DFT (r2SCAN) predicts that RuBi2O6 (C2/m) (+0.8% biaxial strain in the (100) plane) has a volume of 13.3 Å³/atom.

DFT (r2SCAN) gives guanajuatite (Bi2Se3) (-1.5% biaxial strain in the (001) plane) a mean electron mass of 0.29 m_e. Measurements on unstrained Bi2Se3 (R-3m) find an electron mass of 0.16 m_e (density-of-states, from transport, extrapolated to band edge).

r2SCAN+rVV10 predicts that InB3N3Sb (P3m1) has an energy of formation of -0.47 eV/atom.

rVV10 gives C4H4GaI3N2 (P-1) (+1.6% biaxial strain in the (001) plane) an energy relative to the unstrained cell of 0.523 meV/atom and a mean in-plane stress, positive in tension of 0.263 GPa.

hybrid DFT (HSE06) gives SnTe2 (P6_3mc) (remark: doubtful: it includes the strain energy of another functional's geometry) an energy of formation of -0.11 eV/atom.

DFT (r2SCAN) predicts that hexagonal La2O3 (+1.5% shear strain between [1-100] and [0001]) has an energy relative to the unstrained cell of 0.742 meV/atom and a shear stress of 0.967 GPa.

DFT-PBEsol gives Sr4PdAu3 (Pmm2) (+1.5% uniaxial strain along [001]) (remark: doubtful) a density of states within about 0.2 eV of the Fermi level of 0.481 states/eV per atom.

PBE0@PBE gives Pb2OF2 (P42/nmc) (on the lattice of Sn2OF2) a computed band gap of 4.12 eV.

hybrid DFT (HSE06) gives Au2SnSb2 (R-3m) a density of states within about 0.2 eV of the Fermi level of 0.418 states/eV per atom.

r2SCAN+SOC predicts that Nb5Mo (P-3m1) has a volume of 17.5 Å³/atom.

hybrid DFT (HSE06) predicts that Ag2ZnSiS4 (Pc) has a volume of 21.1 Å³/atom.

DFT-PBEsol gives ordered Zn0.25Hg0.75Te (Amm2) an energy of formation of -0.22 eV/atom.

hybrid DFT (HSE06) predicts that BaRuO4 (I4_1/a) (remark: not the ground state) has a net moment of 0.33 μB/atom.

DFT-PBEsol predicts that cubic SrNbO3 (at 5 GPa) has a volume of 12.7 Å³/atom. When SrNbO3 (Pnma) at ambient pressure is measured, the volume is 13.07 Å³/atom (diffraction).

optB86b-vdW predicts that Si2CP4 (Aea2) (remark: doubtful: the gap is so narrow that the bands may be crossed or inverted) has a computed smallest direct gap of 0.705 eV.

DFT-PBEsol predicts that ordered Mg0.6Hg0.2Zn0.2S (R3m) (+0.5% biaxial strain in the (11-20) plane) has an energy relative to the unstrained cell of 0.300 meV/atom and a mean in-plane stress, positive in tension of 0.481 GPa.

N12 gives GaAl2B2As5 (R3m) an energy of formation of -0.01 eV/atom.

DFT (r2SCAN) predicts that Pd2CuSn (P4/mmm) (at 2 GPa) has a density of states within about 0.2 eV of the Fermi level of 0.388 states/eV per atom and a mean Fermi velocity of 7.112 10⁵ m/s.

hybrid DFT (HSE06) predicts that Li2CdGeS3Se (Cm) has a density of 3.531 g/cm³, a mean distance to the nearest neighbour of 2.330 Å, a lattice constant a of 7.965 Å, a lattice constant b of 7.885 Å, a lattice constant c of 6.843 Å and a β of the conventional cell of 125.0 °.

DFT (r2SCAN) predicts that Zr2Ti3Ge4 (P21/c) (+2.4% biaxial strain in the (001) plane) has a longest distance from Ge to its first shell of neighbours of 3.031 Å and a strain normal to the (001) plane of -1.182 %.

DFT (r2SCAN) gives ordered ScSe0.2S0.8 (Immm) (-1.5% uniaxial strain along [100]) a longest distance from S to its first shell of neighbours of 2.639 Å and a mean transverse strain of 0.488 %.

hybrid DFT (HSE06) gives CoAsO4 (Pnc2) a computed smallest direct gap of 3.475 eV.

r2SCAN-L gives ordered Zr0.75Ti0.25Se2 (P-43m) a computed smallest direct gap of 0.462 eV.

rev-vdW-DF2 predicts that C4H5BrClN3 (P-1) has a volume of 11.9 Å³/atom. When it is measured, the volume is 11.97 Å³/atom (158 K, diffraction).

PET-OMat-S (machine-learned potential) predicts that MgNbFe2 (Fm-3m) has an energy of formation of 0.12 eV/atom.

rMS-RPBEl gives CaInAlF6 (P312) a mean electron mass of 1.04 m_e.

DFT (r2SCAN) predicts that CuSnZn2O4 (P2/m) has an energy of formation of -1.25 eV/atom.

hybrid DFT (HSE06) predicts that ZnMn2TiO6 (R3) has a net moment of 0.20 μB/atom.

SCAN gives Ba2CoSeO6 (Fm-3m) a density of states within about 0.2 eV of the Fermi level of 0.497 states/eV per atom, a spin polarisation near the Fermi level of -98.26 % and a largest spin moment on one atom of 2.507 μB.

DFT-PBEsol predicts that Sr2TeSe2 (I4/mmm) (at 4 GPa) has a hole mass (harmonic mean over directions) of 0.438 m_e.

DFT-PBEsol gives Sb4GaP3As2 (Cm) a mean distance from the Sb site to its 4 nearest neighbours of 2.732 Å.

DFT-PBEsol predicts that Cs2CuAuCl2Br4 (I4/mmm) (-2% uniaxial strain along [100]) has a mean electron mass of 0.24 m_e.